Calculated properties

Formula; Space group; System; Functional; Remark; Result; measured
Nb2MnFeIr2Al2; P-4m2; +1.5% biaxial strain in the (001) plane; PBEsol+SOC; -; magnetic moment 0.1 μ_B/atom; -
Fr9SbP2; #71; -; r2SCAN; -; volume 48 Å^3/atom; -
hexagonal CsMgCl3; -; -; PET-OMat-S (machine-learned potential); -; volume 30 Å^3/atom; -
ordered In0.75Al0.25Sb0.25P0.5As0.25; #46; -; HSE06; -; "unit-cell edge length a 8.466 Å; lattice parameter b 8.516 Å; lattice constant c 12.02 Å; ρ_calc 4.830 g cm⁻³; mean nearest-neighbour distance 2.544 Å; shortest Al nearest-neighbour distance 2.443 Å"; -
ordered Cd0.5Hg0.5Te0.75S0.25; #1; uniaxially strained by -3% along [001]; PBEsol; doubtful: it relaxed to a cell whose proportions differ from the given one's by over 8%; "energy relative to the unstrained structure 2.006 meV/atom; uniaxial stress (tension positive) -0.629 GPa"; -
GeF4; I-43m; -; CHGNet 0.3.0+D3(BJ) (machine-learned potential); -; volume 16 Å^3/atom; volume 16.50 Å³/atom (diffraction)
MoSeTe; #186; -; r2SCAN; -; CBM effective mass 0.55 mₑ; -
AgZn5; Cmmm; -2.25% uniaxial strain along [010]; WC; -; density of states within about 0.2 eV of the Fermi energy 0.313 states/eV per atom; -